DFT results

KCoFeS2 (C222)
functional: r2SCAN meta-GGA
formation enthalpy: -0.78 eV atom⁻¹

MgMnO3 ilmenite
functional: GGA-PBE
formation enthalpy: -2.13 eV atom⁻¹

Ca3ScPd12Ge2 (P2_1/m)
functional: r2SCAN meta-GGA
formation enthalpy: -0.73 eV atom⁻¹

LiCu2F6 (P4_2/mnm)
functional: r2SCAN meta-GGA
formation enthalpy: -2.10 eV atom⁻¹

LiPdPb (P6_3/mmc)
functional: r2SCAN meta-GGA
formation enthalpy: -0.42 eV atom⁻¹

Nd2Mg3Te5 (P3m1)
functional: r2SCAN+rVV10
formation enthalpy: -1.22 eV atom⁻¹

Mg3ScN3 (R-3)
functional: r2SCAN meta-GGA
formation enthalpy: -1.07 eV atom⁻¹

Ag2SrO2 (I4_1/amd)
functional: GGA-PBE
formation enthalpy: -1.14 eV atom⁻¹

PtS2 (Fd-3m)
functional: r2SCAN+rVV10
formation enthalpy: -0.43 eV atom⁻¹
experimental value: PtS2 (P-3m1): formation enthalpy -26 kcal/mol (298 K)

Ti3VC2N2 (R-3m)
functional: r2SCAN meta-GGA
formation enthalpy: -1.37 eV atom⁻¹

LiCaVO4 (Cmcm)
functional: r2SCAN+U
formation enthalpy: -2.81 eV atom⁻¹

CoTi2O5 (Cmcm)
functional: r2SCAN+U
formation enthalpy: -2.81 eV atom⁻¹

CaAuGe (P-6m2)
functional: r2SCAN meta-GGA
formation enthalpy: -0.76 eV atom⁻¹

Cu2MnO4 (Fd-3m)
functional: r2SCAN meta-GGA
formation enthalpy: -1.16 eV atom⁻¹

Ag2Se (Pnma)
functional: r2SCAN+rVV10
formation enthalpy: -0.11 eV atom⁻¹
experimental value: Ag2Se (P212121): formation enthalpy -43 kJ/mol (298 K, thermochemical tables)

NaBeF3 (P213)
functional: r2SCAN meta-GGA
formation enthalpy: -3.22 eV atom⁻¹

AcSCl (P4/nmm)
functional: r2SCAN meta-GGA
formation enthalpy: -2.69 eV atom⁻¹

K2LiScBi2 (Ibam)
functional: GGA-PBE
formation enthalpy: -0.59 eV atom⁻¹

Yb2ZnPb (Fm-3m), no spin
functional: r2SCAN meta-GGA
formation enthalpy: -0.54 eV atom⁻¹

LaPtGe (P6_3/mmc)
functional: GGA-PBE
formation enthalpy: -1.06 eV atom⁻¹

Ni20Pd3B6 (Fm-3m)
functional: GGA-PBEsol
formation enthalpy: -0.23 eV atom⁻¹

NH3Se2Br2 (P-1)
functional: r2SCAN+D4
formation enthalpy: -0.24 eV atom⁻¹

MgBeC (P4/nmm)
functional: r2SCAN+rVV10
formation enthalpy: 0.23 eV atom⁻¹

Na3AgCu2O6 (Pmmm)
functional: r2SCAN+rVV10
formation enthalpy: -1.02 eV atom⁻¹